Calculated properties

## PbSnS2 in P21/c
r²SCAN+rVV10 results
average volume per atom: 25 A^3/atom

## rhombohedral PtTe in R-3m
r²SCAN+D4 results
average volume per atom: 23 A^3/atom
measured: volume = 22.65 Å³/atom (diffraction)

## SiC9 in Pnnm
r²SCAN+rVV10 results
average volume per atom: 9 A^3/atom

## rhombohedral CoFe<sub>4</sub>Ga<sub>2</sub> in R-3m
r²SCAN results
average volume per atom: 12 A^3/atom

## orthorhombic Cu<sub>3</sub>Sb<sub>3</sub>Sc<sub>2</sub> in Imm2
r²SCAN results
average volume per atom: 21 A^3/atom

## tetragonal Bi<sub>3</sub>Na in P4/mmm
r²SCAN+rVV10 results
average volume per atom: 31 A^3/atom

## rhombohedral magnesium tin nitride in R-3m
r²SCAN+rVV10 results
average volume per atom: 11 A^3/atom

## orthorhombic molybdenum tetrasulfide in Cccm
r²SCAN+rVV10 results
average volume per atom: 21 A^3/atom

## orthorhombic AuGaTe<sub>2</sub> in Ibam
HSE results
average volume per atom: 32 A^3/atom

## Hf2B2C in R-3m
r²SCAN results
average volume per atom: 11 A^3/atom

## PrB4 in P4/mbm
r²SCAN results
average volume per atom: 11 A^3/atom

## Cu2Si2As3P in Pmn2_1
r²SCAN results
average volume per atom: 19 A^3/atom

## stannite Cu<sub>2</sub>HgSiTe<sub>4</sub>
r²SCAN results
average volume per atom: 28 A^3/atom

## orthorhombic B<sub>2</sub>Nb<sub>3</sub>Ti<sub>2</sub> in Pmmn
r²SCAN results
average volume per atom: 14 A^3/atom

## orthorhombic CuLi<sub>2</sub>S<sub>2</sub>TaTe<sub>2</sub> in Cmm2
HSE results
average volume per atom: 29 A^3/atom

## BeHgTe2 in I-42d
r²SCAN results
average volume per atom: 28 A^3/atom